Simulation summary

Task: estimate the DFT-PBE result for an IrCoSi4(11-20) slab in R-3m, no. 166 (7.8 Å film).
Answer: mean distance to the closest neighbouring atom 2.318 Å, slab thickness between the outermost nuclei 5.897 Å and shortest interatomic contact 2.248 Å

Q: What does DFT-PBEsol give for the (110) surface of chalcopyrite AgInSe2 in I-42d (6.4 Å film)?
A: The surface energy σ is 0.33 J m-2.

Task: estimate the revTPSS result for a sheet of Zr2S2TeSe.
Answer: IP 5.38 eV

Task: estimate the PBE+D3(BJ) result for YCI in C2/m, no. 12.
Answer: unit-cell parameter a 7.191 Å, b lattice parameter 3.850 Å and lattice parameter c 10.35 Å
As measured, it has a = 7.174, b = 3.866, c = 10.412 Å (diffraction structure determination, on the paper's own axes).